DFT results

According to DFT-PBEsol, YCo2Sn (space group Fm-3m) has a lowest zone-centre optic mode frequency (negative when imaginary) of 157.2 cm-1.
According to r2SCAN+D4, orthorhombic LaGaO3 has a volume of 11.7 Å^3/atom. Experiment gives it a volume of 11.78 Å³/atom (diffraction).